Simulation summary

According to rSCAN, GeSb2S4 (I-4m2) has an E_form of -0.1 eV per atom. At the PBE level, TaNbN2 (P-6m2) (-1% biaxial strain in the (0001) plane) shows a strain perpendicular to the (0001) plane of 0.516 %. At the r2SCAN+D3(BJ) level, BrHg (I4/mmm, #139) shows an E_form of -0.6 eV per atom. Experimentally, BrHg (I4/mmm) has a formation enthalpy of -206.9 kJ/mol for Hg2Br2, or -0.5361 eV/atom (compiled standard thermodynamic table). According to PBEsol, AgFe₅Ni₄Pt₂ (Pmm2, #25) has a distance from Ni to its farthest first-shell neighbor of 2.604 Å.